{"compound": "SiC", "space_group": "Imm2", "method": "GGA-PBE", "volume [Å3/atom]": 10.7, "observed": "SiC (R3m): volume 10.33 Å³/atom (diffraction)"}
{"compound": "K2TaNbSe6", "space_group": "P4/mmm", "method": "WC", "formation energy per atom [eV/atom]": -0.83}